DFT results

r²SCAN+U predicts that W3O8 (Pbam) has a vib. free energy (50 K) of 72 meV/atom, a vib. free energy (100 K) of 70 meV/atom, a vib. free energy (200 K) of 62 meV/atom, a vib. free energy (298 K) of 47 meV/atom, a vib. free energy (600 K) of -34 meV/atom and a vib. free energy (1000 K) of -197 meV/atom.

DFT (r2SCAN) gives RhSbP (No. 14) (at 600 K) a lattice thermal conductivity of 12 W/m-K, a lattice contribution to thermal conductivity in the isotopically pure limit of 12 W/m-K, a lattice thermal conductivity including grain-boundary scattering (100 nm grains) of 6.3 W/m-K, a lattice contribution to the thermal diffusivity of 5.3 mm²/s, a ρc_v of 2.18 MJ/(m³ K) and an anharmonic phonon line width in % of frequency (heat-capacity-weighted average) of 0.93.

DFT (r2SCAN) predicts that MnGa2SeS3 (No. 1) (at 300 K) has a lattice thermal conductivity of 9.2 W/m-K, a lattice contribution to thermal conductivity in the isotopically pure limit of 9.4 W/m-K, a lattice thermal conductivity including grain-boundary scattering (100 nm grains) of 4.3 W/m-K, a lattice contribution to the thermal diffusivity of 5.5 mm²/s, a ρc_v of 1.66 MJ/(m³ K) and an anharmonic phonon line width in % of frequency (heat-capacity-weighted average) of 1.1.

r²SCAN+U and HSE06 predicts that ZnNi2F6 (No. 136) has a static dielectric constant ε0 of 5.6.

r²SCAN+rVV10 predicts that La2GeI2 (No. 166) has an atomic volume of 37.5 A^3/atom. Experimentally, it has a volume of 37.51 Å³/atom (diffraction).

r²SCAN + SOC gives hole transport in CsAl(NH2)4 (No. 85) (remark: The holes are so heavy that they may hop rather than move in bands, which the calculation assumes) a largest ratio of power factor to scattering time at 300 K of 13 ×10¹⁰ W/(m K² s), a largest ratio of power factor to scattering time at 600 K of 15 ×10¹⁰ W/(m K² s) and a largest ratio of power factor to scattering time at 900 K of 13 ×10¹⁰ W/(m K² s).

r²SCAN + SOC gives holes in monoclinic Cu2GeS3 (Cc) (remark: The undoped crystal's own electrons and holes change the coefficient by 10 μV/K or more up to 10¹⁹ per cm³ at 600 K and up to 10¹⁹ at 900 K, and the second set's often at heavier doping and lower temperature too. Those values, of which some even have their sign reversed, hang on the gap, and on giving electrons and holes the same relaxation time. r2SCAN usually makes a gap too narrow. HSE06 gives these bands a gap of 1.20 eV) a thermopower S with 1e+18 carriers/cm³ at 900 K of -76 μV/K, a thermopower S with 1e+19 carriers/cm³ at 900 K of 172 μV/K, a thermopower S with 1e+20 carriers/cm³ at 900 K of 337 μV/K and a thermopower S with 1e+21 carriers/cm³ at 900 K of 163 μV/K.

HSE06 + SOC gives electrons in ScI3 (R-3) a largest ratio of power factor to scattering time at 300 K of 22 ×10¹⁰ W/(m K² s), a largest ratio of power factor to scattering time at 600 K of 29 ×10¹⁰ W/(m K² s) and a largest ratio of power factor to scattering time at 900 K of 29 ×10¹⁰ W/(m K² s).

DFT (r2SCAN) gives ordered In0.5Al0.5F3 (No. 148) (at 600 K) a lattice thermal conductivity of 3.1 W/m-K, a lattice contribution to thermal conductivity in the isotopically pure limit of 3.1 W/m-K, a lattice thermal conductivity including grain-boundary scattering (100 nm grains) of 2.5 W/m-K, a lattice contribution to the thermal diffusivity of 1.0 mm²/s, a ρc_v of 3.11 MJ/(m³ K) and an anharmonic phonon line width in % of frequency (heat-capacity-weighted average) of 5.6.

DFT (r2SCAN) predicts that Ba3Te2O9 (No. 167) (at 300 K) has a median mean free path of heat-carrying phonons of 2.2 nm, a median group velocity of heat-carrying phonons of 1.8 km s⁻¹ and a thermal-conductivity-weighted median phonon lifetime of 1.4 ps.

r²SCAN+U predicts that Ni3PtO2(BO3)2 (No. 12) has an average on-site harmonic force constant for nickel of 201 N/m, an average on-site harmonic force constant for platinum of 744 N/m, an average on-site harmonic force constant for boron of 596 N/m and an average on-site harmonic force constant for oxygen of 327 N/m.

DFT (r2SCAN) gives La2MoO6 (I41/acd) a u_rms,∥c(La, 298 K) of 0.072 Å, a r.m.s. amplitude of thermal vibration of La transverse to the c-axis at T = 298 K of 0.069 Å, a u_rms,∥c(Mo, 298 K) of 0.060 Å, a r.m.s. amplitude of thermal vibration of Mo transverse to the c-axis at T = 298 K of 0.099 Å, a u_rms,∥c(O, 298 K) of 0.099 Å and a r.m.s. amplitude of thermal vibration of O transverse to the c-axis at T = 298 K of 0.102 Å.